Computed values

When the (100) surface plane of Pb₅Se₃Te₂ [C2/m] (film thickness 12.9 Å) is calculated with PW91, the CBM depth below vacuum is 4.1 eV.

When the (010) surface plane of ScTaPt₂ [Amm2] (film thickness 5.8 Å) is calculated with PBEsol, the workfunction is 3.9 eV.

We ran PBEsol on a neutral vacancy on the tantalum sublattice (V_Ta) (site 2 of 5) in Ta₅NbC₃ [P1] (36-atom simulation cell) and found that its DOS within ~0.4 eV of E_F is 0.434 states/eV per atom.

When Ta₂VC₃ [Immm] is calculated with SevenNet-0 (machine-learned potential), the lowest q = 0 optical phonon frequency ν_opt (minus sign if imaginary) is 85.15 cm⁻¹.

When NbZrCN [P3m1] is calculated with PBE, the bulk modulus K is 263 GPa.

We ran PBEsol on a neutral C-on-Al antisite in Ti3AlC [Pm-3m] (35-atom cell) and found that its mean outward NN displacement Δr around the defect is 0.012 angstrom and its largest host-atom relaxation distance is 0.079 angstrom.

When Ag₆InSn [P4/mmm] is calculated with rSCAN, the DOS within ~0.4 eV of E_F is 0.268 states/eV per atom.

We ran EAM (force field) on FeCo₂Ni₄ [R3̄m] and found that its lowest q = 0 optical phonon frequency ν_opt (minus sign if imaginary) is 57.16 cm⁻¹.

When ScInGaN₃ [P2₁/m] is calculated with PET-OMAD-S (machine-learned potential), the lowest q = 0 optical phonon frequency ν_opt (minus sign if imaginary) is 109.3 cm⁻¹.

Experimentally, LaSn3 (Pm-3m) has a formation enthalpy of -60.6 kcal/mol (AuCu3 type). We ran revPBE on L12 LaSn3 [Pm-3m] (remark: doubtful: it includes the strain energy of another functional's geometry) and found that its E_form is -0.5 eV per atom.

We ran r²SCAN+D3(BJ)-ATM on a neutral S vacancy (site 1 of 3) in TiSnS3Se [P3m1] (under +1.6% of biaxial strain in the (0001) plane, 24-atom cell) (remark: doubtful: the cells may differ in a second way, such as a distortion that only some of them made, so their differences needn't come from the stated change) and found that its calculated width of the largest electronic gap close to E_F is 0.480 eV and its calculated highest occupied to lowest unoccupied eigenvalue gap is 0.480 eV.

When Nb₃CN₂ [C2/m] is calculated with PBEsol, the cell volume per atom is 11 Å3/atom.

When the (101̄0) surface plane of RhCo [P6₃/mmc] (film thickness 9.2 Å) is calculated with MACE-MPA-0 (machine-learned potential), the specific surface energy is 2.0 J m-2.

We ran SCAN on ZnHgIn₄S₈ [F4̄3m] and found that its electron effective mass m* is 0.10 m_0.

We ran r²SCAN+D3(BJ) on the (100) surface plane of zirconium titanate [Pmma] (film thickness 7.8 Å) and found that its CBM depth below vacuum is 4.1 eV.

We ran SCAN on YHf [C2/m] (remark: doubtful: it includes the strain energy of another functional's geometry) and found that its mixing energy relative to Y and Hf in the P63/mmc structure is 174.0 meV per atom.

We ran PBEsol on a (010) film of CaF2 (about 7 Å thick, with H for the outermost F) and found that its VBM depth below vacuum is 5.7 eV.

When carbon substituting for nitrogen (C_N) (site 1 of 2) in HfZr₂N₃ [Immm] (with 16.7% carbon) is calculated with TPSS (remark: doubtful: the k-mesh, or the interpolation on it, may be too coarse), the DOS within ~0.4 eV of E_F is 0.276 states/eV per atom.

When the (112̄0) surface plane of CdInAlO₄ [R3m] (film thickness 6.6 Å) is calculated with PBEsol, the CBM depth below vacuum is 4.8 eV.

We ran MACE-MPA-0 (machine-learned potential) on ScInAlGaO₆ [R3] and found that its cell volume per atom is 11 Å3/atom.

When a neutral vacancy on the bismuth sublattice (V_Bi) (site 3 of 3) in a sheet of Bi₃SbS₆ (supercell size: 30 atoms, reference: pure elements) is calculated with r²SCAN+D4 (remark: doubtful: it includes the strain energy of another functional's geometry), the ΔE_f is 2.7 eV.

We ran PBE on a neutral vacancy on the germanium sublattice (V_Ge) in rutile germania (24-atom simulation cell) and found that its total magnetic moment per cell is 3.922 Bohr magnetons and its highest spin magnetic moment among all atomic sites is 0.507 Bohr magnetons.

When VTaC2 [R-3m] is calculated with PBE, the DOS within ~0.2 eV of E_F is 0.413 states/eV per atom and the mean Fermi speed is 4.857 10⁵ m/s.

When V₂NbC₃ [P3̄m1] is calculated with PBE, the DOS within ~0.4 eV of E_F is 0.526 states/eV per atom.

When a freestanding sheet of copper iodide [P3m1] (3 monolayers) is calculated with r²SCAN+D3(BJ), the electron effective mass m* is 0.31 m_0.

We ran vdW-DF-cx on the (001) surface of rock-salt LuBi [Fm-3m] (15.3 Å film) and found that its DOS within ~0.2 eV of E_F is 0.147 states/eV per atom.

When the (100) surface of WMoSi4 [C2/m] (15.6 Å film) is calculated with RPBE, the DOS within ~0.2 eV of E_F is 0.274 states/eV per atom.

We ran PBE on tin substituting for silicon (Sn_Si) in C54 titanium disilicide (doped with 4.17% tin and biaxially strained by -3% in the (010) plane) and found that its unit cell dimension a is 4.663 angstrom, its cell length b is 8.302 angstrom, its unit-cell edge length c is 8.397 angstrom, its mean distance between the dopant and its 10 nearest neighbours is 2.716 angstrom and its ΔV_atom/V_atom is 0.990 %.

Experimentally, GaTe0.5Se0.5 (alloy, monoclinic, C2/m) has a band gap of 1.8 eV (nanostructure, photoluminescence). We ran r²SCAN+D3(BJ) on Ga₂TeSe [Cm] and found that its calculated band gap is 1.4 eV.

When In₂Ga₂AlAs₅ [Cm] is calculated with MACE-MPA-0 (machine-learned potential), the modulus of rigidity (Hill average) is 25.71 GPa, the Hill-averaged Young's modulus is 67.29 GPa, the highest phonon frequency at q = 0 for the cell used in the calculation is 327.3 cm⁻¹, the isotropic Poisson ratio (VRH) is 0.309, the empirically predicted hardness H_V is 3.882 GPa and the longitudinal sound speed in the polycrystalline material is 4.337 km/s.

We ran revPBE on the (112̄0) surface plane of AuAgI₂ [R3m] (film thickness 4.6 Å) and found that its VBM depth below vacuum is 4.9 eV.

We ran LDA on SnGeSSe [Pmn2₁] (remark: doubtful: it includes the strain energy of another functional's geometry) and found that its E_form is -0.4 eV per atom.